First-principles data

Compound & Symmetry & Functional & Result & expt. \\
\hline
orthorhombic Cd1 Ga4 Sb4 Te1 & Imm2, #44 & r²SCAN+rVV10 & calculated band gap E_g 0.51 eV & Cd1 Ga4 Sb4 Te1 (alloy, F-43m): band gap = 0.8 eV (300 K, handbook value) \\
orthorhombic Al1 Cl8 Nb1 & Cmcm, #63 & r²SCAN+D4 & volumetric mass density 2.43 g/cm^3; energy relative to the most stable decomposition products 15 meV per atom & - \\